Computed values

Sc3In2N5 (I4/mmm), -0.75% biaxial strain in the (110) plane | PBEsol | mean atomic volume: 11.7 Å^3/atom
cubic Co4 Mo1 Zr1 (F-43m) | PBEsol | mean atomic volume: 12.4 Å^3/atom
hexagonal ordered Hf0.25Zr0.75N (P-6m2) | MACE-MPA-0 (machine-learned potential) | mean atomic volume: 12.1 Å^3/atom
A15 Ti3Sb, -1.6% [001] uniaxial strain | PBE | average DOS within approximately ±0.2 eV of the Fermi level: 1.690 states/eV per atom | energy relative to the unstrained structure: 2.284 meV per atom | stress along the uniaxial loading direction (positive for tension): -2.575 GPa
chalcopyrite zinc germanium arsenide | SevenNet-0 (machine-learned potential) | bulk modulus: 58 GPa
L12 Fe3Ni (Pm-3m), -3.6% biaxial strain in the (111) plane, other dimensions held | EAM (force field) | energy relative to the unstrained structure: 60.74 meV per atom | ⟨σ∥⟩ (tension positive): -30.29 GPa
iron pyrite (FeS2) | MACE-MPA-0 (machine-learned potential) | mean atomic volume: 13.3 Å^3/atom [experiment: volume = 13.25 Å³/atom (295 K, diffraction)]
orthorhombic As4 Be2 Sb1 Ta1 (Pmm2) | PBEsol | average DOS within approximately ±0.2 eV of the Fermi level: 0.422 states/eV per atom
tetragonal Al1 Cu1 Ga1 Se4 (I-4) | PBEsol | mean atomic volume: 22.5 Å^3/atom
orthorhombic Ba1 O9 Sr2 Ta3 (Cmmm) | TPSS (remark: doubtful: it includes the strain energy of another functional's geometry) | enthalpy of formation: -2.92 eV/atom
trigonal Ag2 Au1 Sn1 (P3m1), (0001) biaxial strain, ε∥ = +1.5%, ε⊥ = 0 | LDA | mean Fermi velocity ⟨vF⟩: 10.70 10⁵ m/s
orthorhombic ordered In0.25Sc0.75N (Pmm2), (001) in-plane biaxial strain of +2% | r2SCAN | energy relative to the unstrained structure: 7.111 meV per atom | ⟨σ∥⟩ (tension positive): 4.043 GPa
tetragonal F4 Ga1 Rb1 (I-4m2) | LDA | elastic tensor component C33: 42.93 GPa | elastic tensor component C44: 20.78 GPa | reciprocal of the direction-averaged inverse hole effective mass: 3.883 mₑ
monoclinic Ge1 Si3 Ti3 W1 (Pm), (001) in-plane biaxial strain of -1.2% | PET-OMat-S (machine-learned potential) | mean atomic volume: 15.0 Å^3/atom
Mg4Se3Te (P3m1) | PBEsol | total (electronic + ionic) dielectric constant: 7.6
cubic dicalcium plumbide (Fm-3m) | PET-OMat-S (machine-learned potential) | enthalpy of formation: -0.52 eV/atom [experiment: Ca2Pb (Pnma): formation enthalpy = -51.5 kcal/mol (298 K)]
HfZrSiGeO8 (I-4m2) | PBE+rVV10L | effective mass of electrons: 1.47 mₑ
monoclinic ordered Zr0.5Ti0.5Si0.5Ge0.5 (Pm), (001) biaxial strain, ε∥ = +1.5%, ε⊥ = 0 | PET-OMAD-S (machine-learned potential) | energy relative to the unstrained structure: 7.004 meV per atom | ⟨σ∥⟩ (tension positive): 4.359 GPa
tetragonal molybdenum dioxide (I4_1/amd) | r2SCAN+D3(BJ) | average DOS within approximately ±0.2 eV of the Fermi level: 0.309 states/eV per atom | spin polarisation of the electronic states near the Fermi level: 95.14 % | highest spin magnetic moment among all atomic sites: 1.849 Bohr magnetons | energy relative to the Fd-3m phase: -234.2 meV per atom
beta-Sn-type indium(III) antimonide | PET-OMat-S (machine-learned potential) | G_Hill: 23.39 GPa | Hill-averaged Young's modulus: 60.78 GPa | E − EZB: 98.36 meV per atom [experiment: InSb (F-43m): shear modulus = 22.1 GPa (isotropic average of measured elastic constants); InSb (zincblende, F-43m): Young's modulus = 61.9 GPa (isotropic polycrystal average)]
rhombohedral sodium hydrogen fluoride (R-3m), -1.2% [0001] uniaxial strain | PBEsol | mean transverse normal strain: 0.539 %
trigonal Al1 In2 P3 (P3m1), (11-20) in-plane biaxial strain of +2% | PBE (remark: doubtful) | average high-frequency dielectric constant: 10.53 | direction-averaged n(0): 3.246
orthorhombic ordered Hf0.5Zr0.5NbO4 (Pmm2) | PBEsol | calculated density: 7.766 g/cc | mean nearest-neighbour (NN) spacing: 2.148 Å | a-axis length: 3.543 Å | unit cell dimension b: 4.986 Å | c lattice constant: 7.064 Å | avg. NN distance at the Nb site (8 neighbors): 2.150 Å
orthorhombic ordered ZnS0.25Se0.5Te0.25 (Ama2) | PET-OMat-S (machine-learned potential) | G_Hill: 26.53 GPa | Hill-averaged Young's modulus: 68.33 GPa | highest zone-center phonon frequency of the computed cell: 265.9 cm^-1 | configurational energy (I-4 ordering taken as zero): 3.477 meV per atom